[the bands' velocities (r²SCAN, with PBEsol's spin-orbit correction)] LuCu4Be (P-6m2, No. 187), spin-orbit: if heavy: r2SCAN plasma energy including any spin-orbit correction = 6.36 eV
[r²SCAN] CaV2O6 (C2/m): highest Γ-point phonon frequency without LO–TO splitting = 1001 1/cm, absolute Raman efficiency of the dominant line in the 700–1400 cm⁻¹ window = 328.4 10⁻⁹ per cm and steradian, fraction of the full spectrum's integrated Raman intensity due to the strongest line from 700 to 1400 cm⁻¹ = 14 %, total Raman efficiency S_tot in the 700–1400 cm⁻¹ window without LO lines = 673.5 10⁻⁹ per cm and steradian [measured: highest zone-centre phonon = 958 cm⁻¹ (powder, Raman spectroscopy)]
[r²SCAN] Hf4GaN2(20-21) surface (P6_3/mmc, No. 194): surface energy = 1.94 J m-2
[Boltzmann equation in the hybrid HSE06] Mn(SeO3)2 (P21/c) (remark: without scattering by spins): lattice thermal conductivity anisotropy ratio κ_max/κ_min at 300 K (BTE, HSE06) = 2.43, κ_L along the lowest-κ direction at 300 K (HSE06, BTE) = 6.55 W/(m K), average lattice thermal conductivity at 300 K from the Boltzmann transport equation (HSE06) = 10.96 W/(m K), average lattice thermal conductivity at 300 K for a grain size of 50 nm (HSE06) = 5.1 W/(m K)